| Formula | Symmetry | Case | Method | Remark | Result | experiment |
|---|---|---|---|---|---|---|
| Hf2In2C | R-3m | - | PBEsol | - | electronic DOS in a window of about ±0.2 eV centered on the Fermi energy 0.380 states/eV per atom | - |
| beta-tin(II) selenide | - | (001)-plane biaxial strain: +1.5% | r2SCAN | - | calculated band gap 0.32 eV | unstrained SnSe (Pnma): band gap 0.88 eV (polycrystal, 95% dense, UV-Vis-NIR reflectance) |
| Zr₄ZnCdC | P1̄, No. 2 | - | HSE06 | - | calculated band gap 0.00 eV | - |
| LuCl3 | Pmmn | - | rev-vdW-DF2 | - | atomic volume 26.3 Å³/atom | - |
| FeMo₄CoAl₆ | Amm2, No. 38 | - | rev-vdW-DF2 | - | calculated band gap 0.00 eV | - |
| PSiF₇ | P1̄, No. 2 | - | GW (G0W0 from PBEsol) | - | calculated smallest direct gap 7.264 eV | - |
| strontium iron niobate | C2/m, No. 12 | - | HSE06 | not the ground state; doubtful: it includes the strain energy of another functional's geometry | ΔE_f -2.74 eV atom⁻¹ | - |
| SiGe | P-6m2 | - | Tersoff (force field) | - | atomic volume 21.3 Å³/atom | - |
| C₁₂H₁₂Br₂Cl₂AuN₂ | P1̄, No. 2 | uniaxial strain ∥ [100]: -1.2% | r2SCAN+rVV10 | - | electronic DOS in a window of about ±0.4 eV centered on the Fermi energy 0.091 states/eV per atom; E(ε) − E(0) 0.063 meV atom⁻¹; applied uniaxial stress (σ > 0 for tension) -0.133 GPa | - |
| Ga₇N₂P₂Sb₃ | R3m, No. 160 | - | r2SCAN | - | atomic volume 21.1 Å³/atom | - |
| Nb₃Te₂ | I4/mmm, No. 139 | uniaxial strain ∥ [110]: -0.75% | LDA | - | electronic DOS in a window of about ±0.2 eV centered on the Fermi energy 0.484 states/eV per atom | - |
| ordered GeS₁.₅Se₀.₅ | Pm, No. 6 | - | N12 | doubtful: it includes the strain energy of another functional's geometry | ΔE_f -0.17 eV atom⁻¹ | - |